DFT results

Crystal  Symmetry  Case  Method  Remark  Result  measured
CoRhAl (11$\bar{2}$0) surface  P3m1  4.0 Å film  revPBE  -  net spin moment 0.6 μB/atom  -
W  Im-3m  (110) surface, 6.8 Å film  GGA-PBE  -  γ$_{surf}$ 3.4 J m⁻²  W (bcc, Im-3m): mean surface energy 2.8 J/m²
Na$_4$SnO$_4$  P$\bar{1}$  neutral vacancy on the Sn sublattice (V$_{Sn}$), 36-atom cell  GGA-PBEsol  -  average outward displacement of the defect's nearest neighbors 0.237 Å; largest host-atom relaxation distance 0.439 Å  -
GaAlPSb  P3m1  (11-20) surface, 8.2 Å film  LDA  -  electron affinity 4.1 eV  -
CaMg (100) surface  Cmmm  5.9 Å film  GGA-PBE  -  average DOS within approximately ±0.2 eV of the Fermi level 1.068 states/eV per atom  -
HfZrN$_2$  P$\bar{6}$m2  neutral vacancy on the Hf sublattice (V$_{Hf}$), under -1.2% of biaxial strain in the (0001) plane, 36-atom cell  GGA-PBEsol  -  average outward displacement of the defect's nearest neighbors 0.097 Å; largest host-atom relaxation distance 0.100 Å  -
Li3PSeS3  Cm  -  PET-OMat-S+D3(BJ) (machine-learned potential)  -  formation energy -1.0 eV/atom  -
FeCl$_2$  P4$_2$/mnm  -  GGA-PBE  not the ground state  mean atomic volume 21 Å³/atom  FeCl2 (R-3m): volume 21.91 Å³/atom (diffraction)
corundum-type In2O3  R-3c  (0001) surface, 9.8 Å film  GGA-PBE  -  calculated electronic band gap 1.3 eV  bulk In2O3 (corundum type, R-3c): band gap 3.0 eV (approximate)
Ru  -  slab model of the (10$\bar{1}$0) surface, about 12 Å thick, with Fe for the outermost Ru  r²SCAN  -  average DOS within approximately ±0.2 eV of the Fermi level 0.930 states/eV per atom; spin polarization P close to the Fermi level -2.40 %; largest on-site spin moment 3.172 Bohr magnetons  -
Hf$_2$ZrC$_3$ (010) surface  Immm  9.3 Å film  GGA-PBEsol  -  vacuum work function 4.1 eV  -
hexagonal GaN  -  neutral interstitial Ga (Ga$_{i}$), under +1% of biaxial strain in the (0001) plane, 36-atom cell  PBE+D3  -  calculated largest energy gap near the Fermi level 0.668 eV; calculated E$_{LUMO}$ − E$_{HOMO}$ 0.000 eV  undoped GaN (wurtzite, P63mc): band gap 3.4 eV (optical)